First-principles data

Within r2SCAN+rVV10, PdS2 in C2/m (remark: without LO-TO splitting) is found to have a top optical phonon of 447 cm⁻¹. Measurements on PdS2 (Pbca) find a highest zone-centre phonon of 482 cm⁻¹ (film, 10 nm, polarized Raman).
PtBa6O5 in C2/m was studied in r²SCAN (remark: has imaginary modes; without LO-TO splitting), where its top optical phonon equals 334 cm⁻¹.
Within r²SCAN, NbNa3O4 in C2/m (remark: without LO-TO splitting) is found to have a top optical phonon of 774 cm⁻¹.
Within r²SCAN, Ca11Al14O32 in C2 (remark: without LO-TO splitting) is found to have a top optical phonon of 980 cm⁻¹.
Sc5Gd3O12 in Ia-3d was studied in r²SCAN (remark: without LO-TO splitting), where its top optical phonon equals 742 cm⁻¹.
Ca6Sn2NH in Fm-3m was studied in r²SCAN (remark: without LO-TO splitting), where its top optical phonon equals 726 cm⁻¹.
Within r²SCAN, Ca5Si3 in I4/mcm (remark: without LO-TO splitting) is found to have a top optical phonon of 384 cm⁻¹.
CuBa2O2I in P2_1/m was studied in r2SCAN+rVV10 (remark: without LO-TO splitting), where its top optical phonon equals 665 cm⁻¹.